orthorhombic zinc metavanadate (ZnV2O6) (Amm2), at 8 GPa
functional: r²SCAN
remark: without LO-TO splitting
maximum zone-center phonon frequency (no LO-TO splitting): 1079 cm⁻¹
measured: ZnV2O6 (C2/m) at ambient pressure: highest zone-centre phonon = 914 cm⁻¹ (powder, Raman)

Ca3AlN3 (P4/mmm), +2% uniaxial strain along [001]
functional: r²SCAN
atomic volume: 16.4 Å^3/atom